Relaxed structures from a DFT study of Gd on Si's site in Si (Fd-3m)

They can include metastable forms and reference structures, such as a clean host or a free molecule. Learned potentials proposed many of the starting structures, and made any amorphous part.

A periodic cell (GdSi53, atomic moments summing to 0.4 μB), relaxed in r2SCAN:
54
Lattice="8.1665 -8.1665 0 8.1665 0 8.1665 0 -8.1665 8.1665" pbc="T T T"
Gd 8.821 -7.472 1.642
Si 4.772 -3.415 1.991
Si 6.958 -5.588 2.403
Si 2.54 -1.169 2.358
Si 8.841 -10.291 3.407
Si 6.037 -7.493 3.413
Si 3.402 -4.767 3.379
Si 7.512 -8.823 4.696
Si 10.189 -6.15 4.695
Si 4.708 -6.131 4.789
Si 2.037 -3.453 4.783
Si 7.494 -3.347 4.788
Si 4.82 -0.674 4.78
Si 6.13 -10.203 6.044
Si 8.881 -12.992 6.146
Si 11.584 -10.219 6.095
Si 8.849 -7.485 6.101
Si 6.113 -4.75 6.099
Si 3.337 -7.455 6.153
Si 7.521 -11.546 7.393
Si 10.219 -8.856 7.442
Si 4.786 -8.817 7.397
Si 12.911 -6.16 7.389
Si 7.479 -6.116 7.443
Si 10.181 -3.424 7.393
Si 4.764 -3.401 7.473
Si 1.929 -6.231 7.571
Si 7.597 -0.57 7.567
Si 6.074 -12.882 8.665
Si 3.468 -10.274 8.675
Si 11.542 -12.957 8.76
Si 8.84 -10.2 8.809
Si 14.321 -10.18 8.76
Si 6.134 -7.495 8.809
Si 11.563 -7.476 8.808
Si 8.857 -4.77 8.807
Si 10.225 -11.563 10.137
Si 12.93 -8.857 10.135
Si 4.77 -6.11 10.135
Si 7.476 -3.404 10.136
Si 7.487 -8.848 10.181
Si 10.207 -6.126 10.18
Si 14.31 -12.946 11.528
Si 6.125 -10.212 11.545
Si 11.556 -10.188 11.531
Si 8.847 -7.487 11.548
Si 11.657 -15.644 11.572
Si 8.862 -12.844 11.579
Si 12.932 -11.569 12.849
Si 10.205 -8.84 12.916
Si 7.493 -6.129 12.914
Si 11.567 -12.936 14.208
Si 14.357 -15.685 14.311
Si 8.82 -10.143 14.317
